DFT results

Calculations on trigonal Sc2GaN3 (space group P-3m1, no. 164) ((0001) biaxial strain, ε = -1%) with HSE06 yield a computed VBM–CBM gap of 1.9 eV.

With r²SCAN+D3(BJ), we obtain for trigonal TaWS2Se2 (space group P3m1, no. 156) a cell volume per atom of 20 Å³/atom.

Calculations on orthorhombic BaCaMg2Zn2 (space group Amm2, no. 38) (biaxially strained by +2% in the (100) plane, cell otherwise fixed) with PBE yield a computed VBM–CBM gap of 0.0 eV.

With PBEsol, we obtain for hexagonal PdFe (space group P-6m2, no. 187) a cell volume per atom of 13 Å³/atom.

With PBE, we obtain for K3Br2I (space group I4/mmm) a m_h* (harmonic average over directions) of 1.173 m_e.

With PBE, we obtain for monoclinic Ga3AlB2P6 (space group Cm, no. 8) a cell volume per atom of 17 Å³/atom.

With r²SCAN+D3(BJ), we obtain for monoclinic In2GaAlN4 (space group Pm, no. 6) (+2% uniaxial strain parallel to [001]) a computed smallest direct gap of 1.018 eV.

Calculations on tetragonal Ga3NAs2 (space group I-4m2, no. 119) with PET-OMat-S (machine-learned potential) yield a B_0 of 78 GPa.

With HSE06, we obtain for trigonal ZrSSe (space group P3m1, no. 156) a computed smallest direct gap of 1.934 eV.

Experiment gives WSe2 (P63/mmc) a volume of 20.15 Å³/atom (diffraction). Calculations on 2H-WSe2 (space group P63/mmc) with PET-OMat-S+D3(BJ) (machine-learned potential) yield a cell volume per atom of 20 Å³/atom.

Calculations on orthorhombic Sn2FeNbO6 (space group Amm2, no. 38) with PBE yield a cell volume per atom of 14 Å³/atom.

Calculations on tetragonal HfNbCN (space group P4/mmm, no. 123) ((001) biaxial strain, ε = +1%) with PBEsol yield an ε_⊥ (normal to the (001) plane) of -0.425 %.